At the HSE06 hybrid DFT level, BaMgSiSe4 [Ama2] shows a calculated least direct gap of 3.40 eV.

According to r²SCAN+U, Fr4InCrCl8 [Cmmm] has a net magnetic moment of 0.0 μB per atom.

At the r2SCAN meta-GGA level, Pd2BeAl [P4/mmm] shows a calculated band gap of 0.0 eV.

At the DFT (PBE) level, Cs2ReCl6 [Fm-3m] shows a calculated band gap of 1.3 eV.

At the r²SCAN+rVV10 level, rubidium-intercalated graphite (RbC8) shows a net magnetic moment of 0.0 μB per atom.

At the r²SCAN+rVV10 level, RbNaSb2O6 [P-31m] shows a shear modulus of 29 GPa and a Young's modulus of 74 GPa.

At the rev-vdW-DF2 level, Ag2Sr3O4Br2 [I4/mmm] shows a formation energy of -1.8 eV per atom.

According to r2SCAN meta-GGA, Fe2CoIr [Fm-3m] has a volume of 13 Å³ per atom.

At the r2SCAN meta-GGA level, Ta2Ni3Ir2Pt [P21/m] shows an energy above competing phases of 22 meV/atom and a states at Fermi level of 0.45 per eV per atom.

At the optB86b-vdW level, AuIBr [P-1] shows a density of 6.98 g/cm³.

According to HSE06 hybrid DFT, alpha-MnS [Fm-3m] has a formation energy of -1.2 eV per atom. Measurements on it find a formation enthalpy of -214 kJ/mol (298 K, thermochemical tables).

According to r²SCAN+D4, BiAuS2 [P3121] has a net magnetic moment of 0.0 μB per atom.

At the r2SCAN meta-GGA level, Cu2Sb-type MnFeAs shows a largest atomic moment of 3.95 μB, a magnetisation of 0.00 T and a size of the spin polarisation at Fermi level of 0.0 %. As measured, it has an ordered moment of 3.6 μB (tetragonal, for Mn, 290 K).

According to r2SCAN meta-GGA, Ba2GdAlO5 [P21/m] has a volume of 16 Å³ per atom.

At the DFT (PBE) level, ErPt2Si2 [P4/nmm] shows a bulk modulus of 157 GPa.

At the G0W0 with the Bethe-Salpeter equation (from r²SCAN) level, MgAl2H8 [P-3m1] shows an energy of the lowest direct exciton by G0W0 and the Bethe-Salpeter equation of 7.10 eV and a calculated binding energy of the exciton that the optical gap counts of 0.94 eV.

According to r2SCAN meta-GGA, HfPdAl [P-62c] has a volume of 17 Å³ per atom.

According to r2SCAN meta-GGA, CeRu2Zn5 [Immm] has a net magnetic moment of 0.0 μB per atom.

According to r²SCANh, Na2PdH3 [Immm] has a formation energy of -0.3 eV per atom.

According to HSE06 hybrid DFT, AgInSe2 [R-3m] has a calculated least direct gap of 0.37 eV, a density of 6.97 g/cm³ and an energy above competing phases of 114 meV/atom. In experiments on AgInSe2 (chalcopyrite, I-42d), the band gap is 1.24 eV (direct) and the density is 5.81 g/cm³ (X-ray).

At the r2SCAN meta-GGA level, PdS [P42/mmc] shows a net magnetic moment of 0.0 μB per atom.

According to DFT (PBE), CuMgTe2 [I-42d] has a formation energy of -0.4 eV per atom.

According to r2SCAN meta-GGA, Ti3VC4 [Pm-3m] has a volume of 10 Å³ per atom.

According to HSEsol, NaLiAl2Te4 [I-42m] has a calculated least direct gap of 2.21 eV, a density of 3.95 g/cm³ and an energy above competing phases of 58 meV/atom.